Measurements on ZrO2 (monoclinic, P21/c) find a formation enthalpy of -258.1 kcal/mol. At the PBEsol level, ZrO₂ (zirconia) in C2/m, no. 12 (remark: doubtful: it includes the strain energy of another functional's geometry) shows an enthalpy of formation of -3.5 eV per atom.

At the r²SCAN level, Fe4C2AsCl in P-6m2 shows an enthalpy of formation of 0.2 eV per atom.

According to MACE-MPA-0 (machine-learned potential), CSiTaZr in P4/mmm, no. 123 has an enthalpy of formation of -0.2 eV per atom.

According to SevenNet-0 (machine-learned potential), Ag₂Ba₂PSb in P6̄m2, no. 187 has an enthalpy of formation of -0.8 eV per atom.

At the vdW-DF-cx level, BiNbO4 in Cmmm shows an enthalpy of formation of -2.1 eV per atom.

At the MACE-MPA-0 (machine-learned potential) level, Co₂Fe₃Pt₇ in P4̄m2, no. 115 shows an enthalpy of formation of -0.2 eV per atom.

In experiments on YTaO4 (P2/c), the formation enthalpy is -2067 kJ/mol (M' monoclinic, powder, 298 K, oxide melt solution calorimetry with literature oxide enthalpies). At the PBE level, M'-YTaO4 in P2/c shows an enthalpy of formation of -3.3 eV per atom.

According to PBEsol, MgCd2Te3 in P3m1 has an enthalpy of formation of -0.5 eV per atom.

According to revPBE, CdO₄Sn₃ in Pm3̄m, no. 221 has an enthalpy of formation of -0.9 eV per atom.

At the rVV10 level, Se₂SnZn in P6̄m2, no. 187 shows an enthalpy of formation of -0.4 eV per atom.

At the PBEsol level, a 2D sheet of NbSSeSn₂Te₄ shows an enthalpy of formation of -0.3 eV per atom.

At the r²SCAN level, HfMg₂O₆Ti in P4/mmm, no. 123 (remark: doubtful: it includes the strain energy of another functional's geometry) shows an enthalpy of formation of -2.8 eV per atom.

At the PBE level, Ag₂CaPb₂Zr in P6̄2m, no. 189 shows an enthalpy of formation of -0.2 eV per atom.

According to PBE, C₃Si₅ in Cm, no. 8 (remark: doubtful: it includes the strain energy of another functional's geometry) has an enthalpy of formation of 0.5 eV per atom.

At the PBEsol level, CdPbS₂ in P3m1, no. 156 shows an enthalpy of formation of -0.5 eV per atom.

In experiments on AgI (P63mc), the formation enthalpy is -0.32 eV per atom (at 298 K, from a thermochemical table). At the PBEsol level, iodargyrite (silver iodide) shows an enthalpy of formation of -0.4 eV per atom.